monoclinic LaSbOSe2 [P2/c]; r2SCAN; magnetic moment: 0.00 μB/atom
triclinic BaAu2F8 [P-1]; r2SCAN; density: 5.81 g/cm³; cohesive energy: 3.51 eV/atom
rhombohedral CaMoF6 [R-3]; r²SCAN+U; density: 3.18 g/cm³; energy above competing phases: -32 meV/atom
trigonal titanium dioxide [P-3m1]; r²SCAN+rVV10; volume: 11.5 Å³/atom [measured: TiO2 (P42/mnm): volume = 10.39 Å³/atom (diffraction)]
tetragonal Ag2MgSnS4 [P-42m]; r2SCAN; formation energy: -0.65 eV/atom
monoclinic CaBe(CO3)2 [C2], gap: HSE06; the Bethe-Salpeter equation (on r²SCAN's bands, from HSE06's gap); photon energy of the first bright exciton (counted from HSE06's gap): 5.80 eV
hexagonal Cs3Li3As2 [P-62m]; r2SCAN; density: 2.84 g/cm³; energy above competing phases: 130 meV/atom; cohesive energy: 2.08 eV/atom
trigonal Co2AlSi2 [P3m1]; r2SCAN; density: 5.55 g/cm³; cohesive energy: 4.96 eV/atom; states at Fermi level: 0.268 per eV per atom
monoclinic Na5Bi4Se9 [C2/m]; r2SCAN; volume: 26.6 Å³/atom
orthorhombic Ba2YAlSe5 [Cmc21]; r²SCAN+rVV10; formation energy: -2.02 eV/atom
LiBeP [P4/nmm]; AFQMC on cohesion (with the RPA's size correction); cohesive energy by AFQMC: 3.57 eV per atom; share of the cohesive energy that comes from correlation: 37 %
Li11Ni2N5 [Cm]; r2SCAN; density: 2.08 g/cm³; energy above competing phases: 23 meV/atom; cohesive energy: 3.21 eV/atom
Na2GeB3 [R-3m]; r2SCAN; volume: 15.1 Å³/atom
SrF [P4/mmm]; PBE; magnetic moment: 0.00 μB/atom
tetragonal IrCu3Al4 [P4/mmm]; r2SCAN; formation energy: -0.43 eV/atom
rhombohedral MnTcO3 [R3c], transition: Néel; PBE force theorem, Monte Carlo; Néel temperature by the force theorem: 576 K